Calculated properties

At the DFT-PBEsol level, tetragonal LaPdMnGe₂ (I4̄m2) ((110) in-plane biaxial strain of +1%) shows a volume of 18.9 Å^3/atom. At the DFT (LDA) level, δ′-NbN (+0.8% uniaxial strain parallel to [0001]) shows a volume of 10.3 Å^3/atom. Experimentally, unstrained NbN (P63/mmc) has a volume of 10.55 Å³/atom (diffraction).